First-principles data

When MgBeSe2 (Pna21) is calculated with r²SCAN, the bulk modulus is 62 GPa.

We ran r²SCAN on Hf2ZnN (Cmcm, no. 63) (face: (0 1 0)) and found that its mean surface energy of the equilibrium shape is 1.86 J/m², its share of the equilibrium shape on its main form of face is 29 %, its flatness of the equilibrium shape is 1.13, its elongation of the equilibrium shape is 1.02, its sphericity of the equilibrium shape is 0.93 and its formation energy of a 5 nm particle is -0.869 eV per atom.

We ran r²SCAN on the (20-1) surface of Hf3NiGe3 (C2/m) (remark: on (20−1), with the saddle 0.42 eV below the gas) and found that its barrier to splitting gaseous H2 in r2SCAN is 0 eV.

We ran r²SCAN+rVV10 on AgGeAsSe (R3m, no. 160) and found that its shear modulus is 20 GPa and its Young's modulus is 54 GPa.

When DyAsTe (Pnma, no. 62) is calculated with HSE06 (remark: 4f levels left out), the calculated band gap is 0.59 eV.

We ran r²SCAN on KZnScS3 (010) (Cmcm, no. 63) and found that its surface energy is 0.31 J/m2.

We ran r²SCAN+rVV10 on Mo3N2 (10-11) (R-3m, no. 166) and found that its work function is 4.61 eV.

We ran r²SCAN on hexagonal La2O2S (P-3m1, no. 164) and found that its energy of formation is -3.47 eV/atom. Measurements on it find a formation enthalpy of -1724 kJ/mol (powder, average of compiled experimental values).

When Ba7TiW8O32 (P1, no. 1) is calculated with B3LYP, the calculated band gap is 2.83 eV.

We ran r²SCAN on the (011) surface of Tl2Cu2SnS4 (Ibam) and found that its surface energy is 0.22 J/m2.

When Ag2InAlTe4 (I-4, no. 82) is calculated with r²SCAN, the density is 5.57 g/cm³, the energy above competing phases is 0 meV/atom and the cohesive energy is 3.01 eV/atom.

We ran r²SCAN+rVV10 on InAsTe3 (P21/m) and found that its density is 6.30 g/cm³, its energy above competing phases is 25 meV/atom and its cohesive energy is 2.82 eV/atom.

When Ag2Se (Pnma, no. 62) is calculated with the study of doping limits (r²SCAN+rVV10, against HSE06's band edges), the n-type doping limit below the conduction-band bottom is -0.46 eV.

We ran r²SCAN on MgGaAl (116) (I4_1/amd, no. 141) and found that its surface energy is 0.63 J/m2.

When CuAl7Ti8N16 (P-1) is calculated with PBEsol, the calculated band gap is 0.00 eV.

We ran a learned potential, on slabs that it relaxed and DFT didn't on verneite (Na2Ca3Al2F14) and found that its mean surface energy of the equilibrium shape, from slabs that a learned potential relaxed and DFT didn't is 0.70 J/m², its share of the equilibrium shape on its main form of face, from slabs that a learned potential relaxed and DFT didn't is 52 %, its flatness of the equilibrium shape, from slabs that a learned potential relaxed and DFT didn't is 1, its elongation of the equilibrium shape, from slabs that a learned potential relaxed and DFT didn't is 1 and its sphericity of the equilibrium shape, from slabs that a learned potential relaxed and DFT didn't is 0.97.

We ran an optimally tuned hybrid (PBE-based) on layered monoclinic GeSe2 and found that its tuned share of exact exchange at short range is 34.3 % and its spread of the Wannier function that it's tuned on is 2.19 Å².

When CaBi2SnO6 (R3, no. 146) is calculated with the study of doping limits (r²SCAN, against HSE06's band edges), the p-type doping limit above the valence-band top is 1.34 eV and the n-type doping limit below the conduction-band bottom is 1.87 eV.

We ran r²SCAN+rVV10 on NbRhSi (013) (Pnma, no. 62) and found that its work function is 4.42 eV.

When Mg2Cd2Te3Se (Cm) is calculated with r²SCAN+rVV10, the density is 4.74 g/cm³, the energy above competing phases is 35 meV/atom and the cohesive energy is 2.90 eV/atom.

When ScGaO3 (R-3, no. 148) is calculated with HSE06, the calculated band gap is 6.20 eV.

When the (11-1) surface of Sc4V23NiGe24 (C2) is calculated with r²SCAN, the surface energy is 1.85 J/m2.

When CoRu3 (P6_3/mmc, no. 194) is calculated with r²SCAN, the mean energy of a set of vacancies is 2.17 eV.

When SrPt3Ag2 (P6/mmm, no. 191) (face: (1 0 2)) is calculated with r²SCAN, the mean surface energy of the equilibrium shape is 1.26 J/m², the share of the equilibrium shape on its main form of face is 31 %, the flatness of the equilibrium shape is 1, the elongation of the equilibrium shape is 1.08, the sphericity of the equilibrium shape is 0.97 and the formation energy of a 5 nm particle is -0.279 eV per atom.

We ran r²SCAN on Tm2Mo2C3 (C2/m, no. 12) and found that its energy of formation is -0.48 eV/atom.

When ZnGa2S4 (P-42m) is calculated with r²SCAN+rVV10, the energy of formation is -0.88 eV/atom.

When oxygen at an interstitial site (O_i) in MgHg4S5 (I-4m2, no. 119) is calculated with the study of a defect (r²SCAN+rVV10, against HSE06's band edges), the defect's formation energy in mid-gap, under the growth that favours it is 1.73 eV and the interstitial's formation energy in mid-gap, from its element is -0.94 eV.

We ran r²SCAN on carbon at an interstitial site (C_i) in Hf11N12 (P-1, no. 2) and found that its binding energy of one added C atom is -3.93 eV, its volume that one added C atom takes up is 6.8 Å³ and its change of the cell's net moment with one C atom added is 0.00 μB.

We ran r²SCAN on CoCu3Ga6 (P3m1, no. 156) and found that its energy of formation is -0.13 eV/atom.

We ran r²SCAN+U on the (11-2) surface of TiV2O4 (P-1) (on: cation) and found that its adsorption energy of H2O on a metal or metalloid ion is -0.79 eV, its adsorption energy of NH3 on a metal or metalloid ion is -0.87 eV and its adsorption energy of H2O on a metal or metalloid ion less that of NH3 is 0.08 eV.

We ran r²SCAN on SiAsS (P-1, no. 2) and found that its energy of formation is -0.37 eV/atom.

When Hf2Ta2C3 (C2/m, no. 12) is calculated with r²SCAN (remark: −3.52 eV on another face), the adsorption energy of O by r2SCAN is -2.403 eV.